Simulation summary

compound & space group & system & functional & remark & result & observed \\
\hline
In3AlP2As2 & R3m & - & SevenNet-l3i5 (machine-learned potential) & - & formation energy -0.29 eV/atom & - \\
AsAuSr & P6₃/mmc & -1.5% equibiaxial strain in (101̄0) & PET-OMat-S (machine-learned potential) & - & lowest zone-centre optic mode frequency (negative when imaginary) 48.57 cm-1 & - \\
MgZn3S4 & P3m1 & -0.75% biaxial strain in the (0001) plane & HSE & - & computed direct gap E_g,dir 3.603 eV & Zn0.75Mg0.25S (alloy, P63mc): band gap = 3.95 eV (film, 300 K, optical transmission) \\
CaF2-type NiSi₂ & - & - & GGA-PBE & without LO-TO splitting & highest-frequency Γ mode without LO–TO splitting 317 cm-1 & - \\
Pd₃Rb₂Se₄ & Fddd & - & GGA-PBEsol & - & computed direct gap E_g,dir 0.966 eV & - \\
ordered Cd₀.₂₅Zn₀.₇₅S & Pm & -2.4% biaxial strain in (100), no Poisson relaxation & Stillinger-Weber (force field) & - & total energy per atom referenced to zero strain 14.86 meV atom⁻¹; average in-plane stress (tensile positive) -4.979 GPa & - \\
Mo₅W & C2/m & +2% equibiaxial strain in (100) & GGA-PBEsol & - & volume per atom 15.8 A^3/atom & - \\
WRuN2 & P3m1 & - & GGA-PBE & doubtful: it includes the strain energy of another functional's geometry & formation energy 0.20 eV/atom & - \\
ordered Sn₀.₁₂₅Ge₀.₂₅Si₀.₆₂₅ & P3m1 & - & GFN1-xTB (tight binding) & - & DOS within ~0.2 eV of E_F 0.102 states/eV per atom & - \\
IrO₈TaTi₂ & Pmmm & - & BLYP & - & DOS within ~0.4 eV of E_F 0.299 states/eV per atom & - \\
Cl₆CsRbS & P4₂/mmc & - & GGA-PBEsol & - & volume per atom 27.8 A^3/atom & - \\
CoFe & Cm & +2.4% uniaxial strain along [100], other dimensions held & DFT-LDA & - & DOS within ~0.2 eV of E_F 0.777 states/eV per atom; degree of spin polarisation around E_F -63.48 %; largest single-site spin moment (m_max) 2.740 μ_B & unstrained CoFe (Pm-3m): ordered moment = 2.8 μB (for Fe, ordered alloy, approximate, neutron diffraction and magnetization) \\
cuprostibite (Cu₂Sb) & - & +1.5% equibiaxial strain in (001) & GGA-PBE & - & cell parameter a 4.093 angstrom; unit cell dimension c 6.062 angstrom; density 8.138 g/cm^3; nearest-neighbor distance averaged over all atoms 2.614 angstrom; shortest Sb–neighbor distance in the first coordination shell 2.660 angstrom; maximum first-shell bond length around antimony 2.903 angstrom & unstrained Cu2Sb (P4/nmm): a = 4.001, c = 6.104 Å (diffraction); unstrained Cu2Sb (cuprostibite, P4/nmm): density = 8.42 g/cm³ (calculated from cell, natural mineral, X-ray) \\
ordered WS₀.₇₅SeTe₀.₂₅ & Cm & - & r2SCAN+rVV10 & - & hole conductivity effective mass (directional harmonic mean) 0.854 m_0 & - \\
BAl3As4 & Amm2 & +1.5% biaxial strain in the (100) plane & HSE06@PBE & - & computed energy gap 1.02 eV & - \\
B2 CoGa & - & - & optB86b-vdW & - & DOS within ~0.2 eV of E_F 0.609 states/eV per atom; mean carrier speed at the Fermi energy 2.603 10⁵ m/s & - \\
ordered Ta₁.₅Nb₁.₅Br₈ & Cm & +0.5% equibiaxial strain in (001) & PBE+D3(BJ) & - & total energy per atom referenced to zero strain 0.420 meV atom⁻¹; average in-plane stress (tensile positive) 0.620 GPa & - \\
NiAs-type PtSb & P63/mmc & - & GGA-PBE & - & volume per atom 21.4 A^3/atom & volume = 20.10 Å³/atom (diffraction) \\
ordered Sn₁.₅Ge₁.₅N₄ & R3 & - & SevenNet-0 (machine-learned potential) & - & formation energy 0.15 eV/atom & - \\
FeGaO₆Sb₂ & R3 & -1% equibiaxial strain in (0001) & GGA-PBEsol & - & net spin moment 0.50 μB per atom & - \\
In5S5Cl & P21/m & +2.25% biaxial strain in the (001) plane & HSE06@PBE & - & computed energy gap 1.80 eV & - \\
B₂CoNi & P2₁/m & uniaxial strain ∥ [100]: -0.5% & PET-OMAD-S (machine-learned potential) & - & total energy per atom referenced to zero strain 0.211 meV atom⁻¹; uniaxial tensile stress (negative in compression) -1.771 GPa & - \\
MgIr2Al & Fm-3m & - & r²SCAN & - & DOS within ~0.2 eV of E_F 0.242 states/eV per atom; mean carrier speed at the Fermi energy 10.74 10⁵ m/s & - \\
O₃SnZn & R3c & +3% equibiaxial strain in (0001) & GGA-PBE & doubtful & static dielectric constant κ 22.0 & - \\
3R-NbS2 & R3m & - & MS2 & - & DOS within ~0.2 eV of E_F 0.851 states/eV per atom; mean carrier speed at the Fermi energy 2.435 10⁵ m/s & - \\
N₆Nb₅Ta & C2/m & +2% biaxial strain in (001), no Poisson relaxation & optB88-vdW & - & DOS within ~0.4 eV of E_F 0.407 states/eV per atom & - \\
ordered Sn₀.₁₂₅Ge₀.₁₂₅Si₀.₇₅ & P4̄2m & - & PET-OMat-S (machine-learned potential) & - & lowest zone-centre optic mode frequency (negative when imaginary) 79.75 cm-1 & - \\
KS₂Sb & R3̄m & - & GGA-PBE & - & bulk elastic modulus 40 GPa & - \\
LaNO₂Ti & I2₁2₁2₁ & - & optB88-vdW & - & computed energy gap 1.30 eV & - \\
zinc-blende GaBi & F-43m & - & PET-OMAD-S (machine-learned potential) & - & volume per atom 31.6 A^3/atom & - \\
BiI₆Sb & - & 2D sheet, biaxially strained in plane by +0.8% & WC & - & ionization energy 6.21 eV & - \\
Cs3MgBr5 & I4/mcm & - & GGA-PBEsol & doubtful & hole conductivity effective mass (directional harmonic mean) 2.370 m_0 & - \\